Computed values

MgZn2Se2Te (P3m1) was studied in r2SCAN, where its heat of formation equals -0.9 eV per atom.

GaBNP (Pmc2₁) was studied in PBEsol, where its heat of formation equals -0.4 eV per atom.

Sr2SnS4 (P21/m) was studied in HSE06, where its heat of formation equals -1.5 eV per atom.

Within rev-vdW-DF2, A15 niobium-tin (Pm3̄n) is found to have a heat of formation of -0.2 eV per atom. As measured, NbSn0.3333 (alloy, Pm-3n) has a formation enthalpy of -21.59 kJ/mol, or -0.1678 eV/atom (298 K, Knudsen effusion mass spectrometry at high temperature).

Al₂GaSb₃ (R3) was studied in HSE06, where its heat of formation equals -0.3 eV per atom.

Within PET-OMAD-S (machine-learned potential), InGa2P2As (Cm) is found to have a heat of formation of -0.3 eV per atom.

Within r2SCAN, MgInZr8Au2 (I4/mmm) is found to have a heat of formation of -0.3 eV per atom.

HfHgSe₂ (P3m1) was studied in HSE06 (remark: doubtful: it includes the strain energy of another functional's geometry), where its heat of formation equals -1.1 eV per atom.